Computed values

| formula | symmetry | system | method | result | experimental value |
|---|---|---|---|---|---|
| Y3Rh2NiIn3 | P-62m | - | PET-OMat-S (machine-learned potential) | ΔE$_{f}$ -0.68 eV/atom | - |
| Bi$_{2}$MgCaRb$_{2}$ | P$\bar{4}$m2 | - | DFT (PBEsol) | hole conductivity effective mass (directional harmonic mean) 0.683 m_0; VRH shear modulus G 10.49 GPa; Hill-averaged Young's modulus 26.58 GPa; elastic stiffness coefficient c$_{11}$ 39.58 GPa; elastic stiffness coefficient c$_{12}$ 8.31 GPa | - |
| rutile-type WO$_{2}$ | - | - | DFT-LDA | atomic volume 10.8 Å³/atom | WO2 (P21/c): volume = 11.09 Å³/atom (diffraction) |
| hexagonal CaH$_{2}$ | - | initial space group Cmcm | DFT (PBEsol) | optical absorption threshold at 10 per micron 2.244 eV; optical reflectivity at a wavelength of 589 nm 24.97 %; refractive index at 589 nm 2.982; extinction coefficient κ (λ = 589 nm) 0.202; refractive index at 193 nm 1.267; extinction coefficient κ (λ = 193 nm) 1.498 | - |
| MgRhCo2C | P4/mmm | - | DFT (PBEsol) | net magnetic moment μ 0.20 μB/atom | - |
| NiLaO$_{3}$ | R$\bar{3}$c | +2.4% uniaxial deformation along [1$\bar{1}$00] | DFT (PBEsol) | atomic volume 11.0 Å³/atom | unstrained NiLaO3 (R-3c): volume = 11.30 Å³/atom (diffraction) |
| La$_{2}$S$_{2}$Te | I4/mmm | - | HSE06 hybrid DFT | calculated energy band gap 1.87 eV | - |
| InSb3STe5 | Cm | - | DFT-LDA | calculated E$_{g}$ (direct) 0.463 eV | - |
| Sr2PdGa3 | Fmmm | - | DFT (PBEsol) | ΔE$_{f}$ -0.54 eV/atom | - |
| CsVBr6 | F-43m | - | HSEsol | optical absorption threshold at 10 per micron 1.824 eV; optical reflectivity at a wavelength of 589 nm 39.01 %; refractive index at 589 nm 2.812; extinction coefficient κ (λ = 589 nm) 1.978; refractive index at 193 nm 0.641; extinction coefficient κ (λ = 193 nm) 0.874 | - |
| stibivanite (Sb$_{2}$VO$_{5}$) | C2/c | magnetic moments reversed on every other (001) plane | LDA+U | highest spin moment of any atom 1.007 μB | - |
| Sn$_{2}$Au$_{2}$Co | P3m1 | - | PBEsol+DMFT | largest long-lived d-shell local moment in the paramagnetic state 0.276 μB; largest instantaneous d-shell moment m$_{inst}$ 1.414 μB; mass enhancement factor 1.414 | - |